First-principles data

Within r2SCAN meta-GGA, RuY₂Ge₂ (space group C2/m, no. 12) (remark: the magnetic order is undecided) is found to have a largest atomic moment of 0.06 μB, a magnetisation of 0.02 T, a size of the spin polarisation at Fermi level of 26 % and a lead of parallel spins over the best other order of 2 meV per magnetic atom.
Within r2SCAN+rVV10, InCa₂S₂Br₃ (space group C2/m, no. 12) is found to have a calculated band gap of 2.2 eV.
Re₂Bi₄O₁₃ (space group P2₁, no. 4) was studied in r2SCAN+rVV10, where its static dielectric constant equals 15.
Within HSE06 hybrid DFT, TiTlSbO₆ (space group P312, no. 149) is found to have a calculated least direct gap of 3.21 eV.
AgMoO₆As (space group Pna2₁, no. 33) was studied in r2SCAN meta-GGA, where its volume equals 14 Å³ per atom.
AlReSi (space group Imm2, no. 44) was studied in r2SCAN+rVV10, where its mean electron effective mass equals 0.56 electron masses.
Pb₂RaF₆ (space group I4/mmm, no. 139) was studied in HSE06 hybrid DFT, where its calculated band gap equals 5.2 eV.
BiAuRb₂ (space group Cmcm, no. 63) was studied in r2SCAN meta-GGA, where its electronic permittivity equals 7.38.
Within r2SCAN, of the electrons alone, at long wavelengths, ZnHg₂Tl₂Se₄ (space group C2/c, no. 15) is found to have a birefringence of 0.241 and a refractive index of 3.068.
In the lab, MoWSe4 (alloy, P63/mmc) shows a smallest direct gap of 1.6 eV (80 K, reflectance). Within G0W0@r2SCAN, MoWSe₄ (space group Pmm2, no. 25) (start: r²SCAN) is found to have a least direct gap by G0W0 from r2SCAN of 1.86 eV and an excess of the least direct gap over the band gap by G0W0 from r2SCAN of 0.28 eV.
Within r2SCAN+rVV10, Hf2GeTeSe (space group R3m) is found to have a density of 8.72 g/cm³, an energy above competing phases of 35 meV/atom, a cohesive energy of 5.55 eV/atom and a states at Fermi level of 0.23 per eV per atom.
ZrZnN₂ (space group R3̄m, no. 166) was studied in r2SCAN+D4, where its density equals 6.54 g/cm³ and its energy above competing phases equals 129 meV/atom.
Within r2SCAN meta-GGA, TiLi₄S₃Br₂ (space group Imm2, no. 44) is found to have a net magnetic moment of 0.0 μB per atom.
Cd₃Ca₂ (space group P4/mbm, no. 127) (wavelength: 633, thickness: 10) was studied in DFT (PBE), where its least plasma energy over polarisations equals 4.94 eV, its reflectance at 633 nm equals 69 %, its plasmonic quality −ε1/ε2 at 633 nm equals 1.13, its lightness L* equals 84, its redness a* equals 5 and its yellowness b* equals 3.
Within r2SCAN+rVV10, La2SnS4 (space group Cc) is found to have a lowest optical vibration at Γ of 55 cm⁻¹ and a highest vibration at Γ, with the longitudinal shift of 297 cm⁻¹.
Within r2SCAN+rVV10, CuTiSiAs (space group P4/nmm, no. 129) is found to have a formation energy of -0.5 eV per atom.